Calculated properties

1. CuAlTeSe (I2₁2₁2₁), carriers: electrons: PBEsol, with HSE06's band energies μe (best axis, full e–ph matrix elements) 1600 cm² V⁻¹ s⁻¹, electron weighted mobility μw (mobility × DOS mass^(3/2)) 100 cm² V⁻¹ s⁻¹, momentum relaxation time τm of electrons 160 fs, magnitude of the Seebeck coefficient at an electron concentration of 10¹⁸ cm⁻³ in that model 220 μV K⁻¹, share of electron resistivity from LA and TA phonon scattering (nearest 5%) 5 %, HSE06 electron DOS effective mass 0.17 mₑ
2. LiCuSc2O2Se2 (P-4m2), temperature: 600, bands: hse06, doping: 21: Boltzmann transport at a constant relaxation time (r2SCAN's bands fitted to HSE06's, without spin-orbit coupling) Seebeck coefficient at 600 K and an electron concentration of 10²¹ cm⁻³ in the constant relaxation time approximation -142 μV K⁻¹, electron conductivity effective mass at n = 10²¹ cm⁻³ and 600 K 1.42 mₑ, electron complexity factor at 600 K and n = 10²¹ cm⁻³ 2.8, peak thermoelectric power factor (PF) for electrons at 600 K with a constant relaxation time of 10 fs 40.2 μW/(cm K²), best-axis power factor S²σ at optimal electron doping at 600 K for a relaxation time of 10 fs 50.0 μW/(cm K²), n-type power factor anisotropy at 600 K (best-axis peak over worst-axis value at the same doping) 1.5
3. NaGeSi₂As₃ (P6₃): r2SCAN static dielectric constant ε0 20
4. sodium tin nitride NaSnN (P6₃mc), (101̄0) surface: r2SCAN+rVV10 surface formation energy 1.0 J/m^2
5. WBSe3 (R3m): r2SCAN+rVV10 theoretical density 7.60 g/cm³, energy above the lowest-energy combination of other phases 15 meV per atom, E_coh per atom 5.01 eV atom⁻¹
6. barium selenide BaSe₃ (P4̄2₁m): r2SCAN+rVV10 theoretical density 5.51 g/cm³, energy above the lowest-energy combination of other phases -43 meV per atom, E_coh per atom 3.85 eV atom⁻¹ [measured: density = 5.52 g/cm³ (BaS3 type, X-ray powder diffraction)]
7. bismuth tin selenide BiSnSe₃ (P2₁/m): r2SCAN+rVV10 E_f -0.4 eV atom⁻¹
8. SrZnGaSi₅As₂ (P3̄m1): r2SCAN phonon mean free path at 50% cumulative lattice thermal conductivity at room temperature (BTE, r2SCAN) 37.7 nm, directionally averaged lattice thermal conductivity κl at room temperature for a monoisotopic composition (Peierls–Boltzmann equation, r2SCAN) 13.93 W m-1 K-1, four-phonon contribution to the total scattering rate of heat-carrying phonons at room temperature (BTE, r2SCAN) 10.6 %
9. Ga2Al3SI9 (P-1): r2SCAN net magnetic moment μ 0.0 Bohr magnetons per atom
10. titanium oxide Ti₄O₇ (P1): r2SCAN+U E_f -3.2 eV atom⁻¹ [measured: Ti4O7 (β): formation enthalpy = -3404.5 kJ/mol, or -3.2078 eV/atom (298 K)]
11. LaMnSbO (P4/nmm), temperature: 300, mass of: Sb, mass: 74.9: Boltzmann equation in r2SCAN, with Sb's mass set to 74.9 (remark: without scattering by spins) Tr(κph)/3 at room temperature from the phonon Boltzmann equation at the r2SCAN level, with one atomic species assigned a different mass 7.01 W m-1 K-1, maximum directional κL at room temperature from the r2SCAN phonon Boltzmann transport equation with one element's mass modified 8.50 W m-1 K-1, lowest directional κL at room temperature (r2SCAN, phonon BTE, mass of one element altered) 4.04 W m-1 K-1, lattice thermal conductivity anisotropy κ_max/κ_min at room temperature with one element's mass changed (BTE, r2SCAN) 2.11, mean phonon thermal conductivity of the isotopically pure crystal at room temperature from the Boltzmann transport equation in r2SCAN, with the mass of one element altered 7.02 W m-1 K-1, κL along a at room temperature (BTE, r2SCAN, one element's mass modified) 8.50 W m-1 K-1
12. MgFeCo₂ intermetallic (Fm3̄m): r2SCAN average volume per atom 12 Å^3/atom
13. Co3Ge2 (Pnma): r2SCAN pressure coefficient dν/dP of the highest optical mode at Γ 3.91 cm⁻¹ per GPa, mode Grüneisen parameter of the highest-frequency zone-center phonon 1.82, dω/dP of the highest Raman-active mode 3.91 cm⁻¹ per GPa, lowest Grüneisen coefficient of Brillouin-zone-centre vibrations with frequencies exceeding 50 cm⁻¹ 0.85, B (hydrostatic compression) 161 GPa, maximum zone-center phonon frequency without the nonanalytic correction 346 cm^-1
14. TiCoRuAl intermetallic (F4̄3m): PBEsol modulus of rigidity 126 GPa, Young's modulus (Y) 318 GPa
15. copper sulfide Cu₂S (P4₃2₁2): HSE06 average volume per atom 15 Å^3/atom [measured: volume = 15.02 Å³/atom (diffraction)]
16. lithium zinc germanide LiZnGe (F4̄3m): PBEsol net magnetic moment μ 0.0 Bohr magnetons per atom
17. Tl₂CuCdScTe₄ (Cm): r2SCAN c-axis lattice thermal conductivity at room temperature from the Boltzmann transport equation with r2SCAN 0.29 W m-1 K-1
18. Ga3AsS3 (Pmn21), (120) surface: r2SCAN+rVV10 surface formation energy 0.6 J/m^2
19. ordered Mg₀.₅Cd₀.₅ (Pm3̄m): r2SCAN average volume per atom 21 Å^3/atom [measured: Mg0.5Cd0.5 (Pmma): volume = 21.31 Å³/atom (diffraction)]
20. scandium tungsten boride ScW₂B₄ (Immm): r2SCAN net magnetic moment μ 0.0 Bohr magnetons per atom
21. YMgAu₂ intermetallic (Fm3̄m): r2SCAN calculated band gap 0.0 eV
22. Ba2CuO3 (Cmcm): r2SCAN+U E_f -2.2 eV atom⁻¹
23. La2ZrTiO4N2 (P21): r2SCAN calculated band gap 1.6 eV
24. Cu₂Ag₂Sn intermetallic (R3̄m), start: PBEsol: G0W0@PBEsol inelastic lifetime τ of 2 eV electrons from PBEsol-based G0W0 20.6 fs, hot-electron inelastic scattering length at 2 eV by G0W0 starting from PBEsol 18.5 nm, PBEsol+G0W0 quasiparticle lifetime of holes 2 eV below the Fermi level 26.9 fs, hole inelastic mean free path at 2 eV (G0W0 on top of PBEsol) 8.0 nm, hot-electron inelastic scattering length at 5 eV by G0W0 starting from PBEsol 4.0 nm
25. TaNbRe2 (Fm-3m): r2SCAN incompressibility 288 GPa
26. barium bismuth oxide Ba₅Bi₆O₁₈ (C2/m): r2SCAN spectral width of the transparent region above the lowest plasmon frequency 0.47 eV, width of the photon-energy range with indefinite permittivity 0.00 eV, CIE 1976 a,b chroma 18, color coordinate L* 33, redness (a*) -9, CIELAB yellow-blue coordinate b* -16
27. bismuth rhodium sulfide BiRh₃S₆ (P3̄1c): r2SCAN+rVV10 modulus of rigidity 37 GPa, Young's modulus (Y) 96 GPa
28. Cs₂(NO₃)Br (Imm2): rev-vdW-DF2 E_f -1.3 eV atom⁻¹
29. lithium beryllium nitride LiBeN (P4/nmm): vdW-DF3-opt2 net magnetic moment μ 0.0 Bohr magnetons per atom
30. InSbSe (0 0 1) surface (Pnma): r2SCAN+rVV10 E_vac − E_VBM 5.3 eV
31. K2Cd6Te7 (P42nm): r2SCAN, of the electrons alone, at long wavelengths n_max − n_min 0.132, refractive index 2.529
32. Y₅Pt₂In₄ intermetallic (Pbam): r2SCAN net magnetic moment μ 0.0 Bohr magnetons per atom